| Formula | Symmetry | System | Theory | Remark | Result | observed |
|---|---|---|---|---|---|---|
| cubic Pt3Cd | Pm-3m | - | DFT-r2SCAN | - | formation energy from the elements -0.2 eV/atom | - |
| (001)-oriented triclinic CsPd14AgBS2 surface | P1 | - | RPBE | - | surface energy per unit area 0.2 J/m^2 | - |
| Ru5Al7Si | I4mm | - | DFT-r2SCAN | - | signed spin polarisation of the current (majority +, minority −) 0.00 %; smallest principal value of the plasma frequency tensor 1.01 eV; highest Drude plasma frequency along any direction 3.08 eV; ρλ figure of merit 35.1 10⁻¹⁶ Ω m²; ρλ along the best axis 24.8 10⁻¹⁶ Ω m²; resistivity times electron mean free path along the axis where the product is largest 208.9 10⁻¹⁶ Ω m² | - |
| (0001)-oriented trigonal K4Li3Tl2Ga3F18 surface | P-3m1 | - | DFT-r2SCAN | may be polar | surface energy per unit area 0.8 J/m^2 | - |
| (110)-oriented tetragonal MgHgS2 surface | I-42d | - | DFT-r2SCAN | - | surface energy per unit area 0.5 J/m^2 | - |
| orthorhombic nickel monophosphide (NiP) | Cmcm | - | DFT-r2SCAN | - | crystal density 5.63 g/cc; E_hull (compound itself excluded from the hull) 115 meV/atom; cohesive energy per atom 4.39 eV/atom; density of states at the Fermi energy 0.35 per eV per atom | - |
| (0001)-oriented trigonal NiPt2 surface | P-3m1 | spin polarisation off | r2SCAN+rVV10 | - | surface energy per unit area 1.8 J/m^2 | - |
| NiAs-type barium oxide | - | - | DFT-HSE06 | - | V/N 20 Å^3/atom | - |
| Li4AgGaAs2Se | Cccm | - | DFT-HSE06 | - | calculated Eg^dir 1.59 eV; calculated E_gap with SO coupling 1.43 eV; crystal density 4.31 g/cc; E_hull (compound itself excluded from the hull) 48 meV/atom | - |
| (210)-oriented cubic ZrFeSb surface | F-43m | - | DFT-r2SCAN | - | WF 3.7 eV | - |
| 2H delafossite silver aluminate | - | - | DFT-r2SCAN | - | G 64 GPa; modulus of elasticity in tension 171 GPa | - |
| tetragonal HfTiC2 | P4/mmm | - | DFT-r2SCAN | - | G 190 GPa; modulus of elasticity in tension 454 GPa | - |
| Ir3Si | Cmcm | - | DFT-r2SCAN | - | crystal density 17.19 g/cc; E_hull (compound itself excluded from the hull) 108 meV/atom; cohesive energy per atom 6.80 eV/atom; density of states at the Fermi energy 0.88 per eV per atom | Ir3Si (I4/mcm): density = 18.511 g/cm³ (X-ray) |
| (100)-oriented cubic niobium carbide surface | - | - | DFT-r2SCAN | on (100), O next to Nb, H to C and Nb | ΔE‡_diss from H2O(g) (r²SCAN) 0.10 eV; energy barrier for H2O dissociation from the molecularly adsorbed state (r²SCAN) 0.67 eV; r2SCAN transition-state energy for H2O dissociation 0.1 eV | - |
| LiTi3Cu2 | P4/nmm | - | r2SCAN+rVV10 | - | bulk modulus B0 64 GPa | - |
| CsZr18Se20 | Pmm2 | - | DFT-r2SCAN | - | V/N 22 Å^3/atom | - |
| orthorhombic Mo2Te3Se | Cmce | - | DFT-HSE06 | - | calculated band gap 1.2 eV | - |
| (110)-oriented tetragonal WMo2O6 surface | P42/mnm | - | r2SCAN+U+rVV10 | about 0.5 eV less on a face of like energy; the crystal distorts in a learned potential | E_vac − E_CBM (semilocal DFT) 4.77 eV; ionisation energy I at the semilocal level 6.25 eV | - |
| tetragonal Sc2Ru2In | P4/mbm | - | DFT-r2SCAN | - | total magnetic moment per atom 0.0 μB per atom | - |
| Cs2NaGdH2F4 | P-3m1 | - | an estimate of Ce³⁺'s light (r2SCAN+U ΔSCF and a learned potential's force constants) | - | estimated Stokes shift of the Ce³⁺ emission 0.23 eV; predicted full width at half maximum of each of the two Ce³⁺ emission sub-bands at 300 K 301 meV | - |
| Lu2V2Si3O12 | I41/acd | ion: Cu, by: interstitial, directions: 1 | r2SCAN+U+rVV10 (on a learned potential's structures, which DFT didn't relax again where its forces were small, with any size correction from that potential's own relaxations) | - | diffusion barrier of interstitial copper along the most favourable path 4.01 eV | - |
| Mn3O4 | I41/amd | u: Mn 0.7 | r2SCAN+U with 0.7 eV on Mn | - | overpotential for water oxidation to O₂ 0.46 V; free energy change from *OH to *O 1.69 eV; ΔG_OH* 1.06 eV | - |
| orthorhombic Lu3GeC | Cmcm | - | DFT-r2SCAN | - | crystal density 10.00 g/cc; E_hull (compound itself excluded from the hull) 4 meV/atom; cohesive energy per atom 5.58 eV/atom; density of states at the Fermi energy 0.40 per eV per atom | - |
| monoclinic CuTaO3 | C2/m | - | DFT-HSE06 | - | calculated Eg^dir 2.93 eV | CuTaO3 (R-3c): band gap = 2.23 eV (powder, diffuse reflectance) |